Task: estimate the MACE-MPA-0 (machine-learned potential) result for CuZr in Cm, No. 8 (-1.2% (100) biaxial strain).
Answer: cell volume per atom 18 Å^3/atom

Task: estimate the r²SCAN result for hcp Na.
Answer: cell volume per atom 38 Å^3/atom
When it is measured, the volume is 37.81 Å³/atom (5 K, diffraction).